Computed values

KAg₂SbS₄ in #121 | MS2 | unit cell dimension a: 6.837 Å | unit-cell edge length c: 8.703 Å [observed: a = 6.886, c = 8.438 Å (diffraction)]
K₃Ta₂AsS₁₁ in #9 | vdW-DF2 | unit cell dimension a: 14.814 Å | unit-cell edge length b: 12.816 Å | unit-cell edge length c: 9.841 Å | β: 100.67 degrees